DFT results

tetragonal CuMg2InSe4 in I-4, no. 82 was studied in r2SCAN+rVV10, where its theoretical energy band gap equals 1.1 eV. Within hybrid DFT (HSE06), Sn3Ge in P-4m2 is found to have a theoretical energy band gap of 0.0 eV. rhombohedral Rb2K4CdP2Te in R-3m, no. 166 was studied in hybrid DFT (HSE06), where its theoretical energy band gap equals 1.6 eV. Within r2SCAN0, β-B2O3 in Cmc2_1, no. 36 is found to have a theoretical energy band gap of 12.0 eV. As measured, B2O3 (α, hexagonal, P3121) has a band gap of 9.0 eV. Within r2SCAN+rVV10, monoclinic NiHfSe4 in P2/m, no. 10 is found to have a theoretical energy band gap of 0.0 eV. Within DFT (r2SCAN), cubic Na3PSe4 in I-43m is found to have a theoretical energy band gap of 1.5 eV. Within DFT (r2SCAN), monoclinic Tl2InTaS5 in P2_1/m, no. 11 is found to have a theoretical energy band gap of 0.0 eV. BaGe2NbN5 in P21/c was studied in DFT (r2SCAN), where its theoretical energy band gap equals 3.1 eV. Be2TeSe in P-4m2 was studied in r2SCAN+rVV10, where its theoretical energy band gap equals 2.2 eV. monoclinic CaTiSe2 in P2_1/m, no. 11 was studied in DFT (r2SCAN), where its theoretical energy band gap equals 0.0 eV. Within r2SCAN+U, triclinic MgMn5Ti(PO4)6 in P1, no. 1 is found to have a theoretical energy band gap of 0.3 eV. Within DFT (r2SCAN), tetragonal CaTiVCoCu in P4/nmm, no. 129 is found to have a theoretical energy band gap of 0.0 eV. Within DFT (r2SCAN), orthorhombic BaLu2S4 in Pnma, no. 62 is found to have a theoretical energy band gap of 2.0 eV. monoclinic CuBeGaSe3 in Cm, no. 8 was studied in hybrid DFT (HSE06), where its theoretical energy band gap equals 1.8 eV. BeCN2 in Pnma was studied in hybrid DFT (HSE06), where its theoretical energy band gap equals 2.2 eV. Within DD-RSH-CAM with spin-orbit coupling, tetragonal Bi2O3 in P4_2, no. 77 is found to have a theoretical energy band gap of 4.5 eV. In the lab, Bi2O3 (phase not stated) shows a band gap of 2.8 eV (n-type electrode). Within DFT (r2SCAN), NaCaSb in F-43m is found to have a theoretical energy band gap of 1.9 eV. Sr2LuYAl2Ti2O12 in P1 was studied in hybrid DFT (HSE06), where its theoretical energy band gap equals 4.9 eV. monoclinic YAl3N4 in Cm, no. 8 was studied in hybrid DFT (HSE06), where its theoretical energy band gap equals 3.7 eV. Within r2SCAN+rVV10, triclinic Mo5NiP2 in P1, no. 1 (NM calculation) is found to have a theoretical energy band gap of 0.0 eV. Within hybrid DFT (HSE06), rhombohedral Sr2PbHf6O16 in R-3, no. 148 is found to have a theoretical energy band gap of 4.7 eV. monoclinic BiB3O6 in C2, no. 5 was studied in hybrid DFT (HSE06), where its theoretical energy band gap equals 5.2 eV. As measured, it has a band gap of 4.55 eV (single crystal). Within DFT (r2SCAN), monoclinic Sc6Ir2B in P2_1/c, no. 14 is found to have a theoretical energy band gap of 0.0 eV. Within hybrid DFT (HSE06), orthorhombic Al2SiO5 in Cmc2_1, no. 36 is found to have a theoretical energy band gap of 5.9 eV. In experiments on Al2SiO5 (Pnma), the band gap is 9.1 eV (single crystal, XPS valence edge plus core-level electron energy loss onset). rhombohedral Ta3Pt4C in R-3, no. 148 was studied in DFT (r2SCAN), where its theoretical energy band gap equals 0.0 eV. Within r2SCAN+U, monoclinic Ga2Cr2VO8 in C2/m, no. 12 is found to have a theoretical energy band gap of 1.2 eV. ZrO(CO3) in P21/c was studied in r2SCAN+rVV10, where its theoretical energy band gap equals 4.2 eV. Within hybrid DFT (HSE06), tetragonal CaCuSF in P4/nmm, no. 129 is found to have a theoretical energy band gap of 2.9 eV. Within hybrid DFT (HSE06), monoclinic Ra4AcThMo2O12 in Pm, no. 6 is found to have a theoretical energy band gap of 1.3 eV. cubic Sr4Fe6O12Te in I-43m, no. 217 was studied in hybrid DFT (HSE06), where its theoretical energy band gap equals 3.4 eV. hexagonal Al2O3 in P6_1, no. 169 was studied in hybrid DFT (HSE06), where its theoretical energy band gap equals 6.3 eV. Experiment gives Al2O3 (phase not stated) a band gap of 8.8 eV. Within r2SCAN+rVV10, NbSeF2 in R32 is found to have a theoretical energy band gap of 0.0 eV.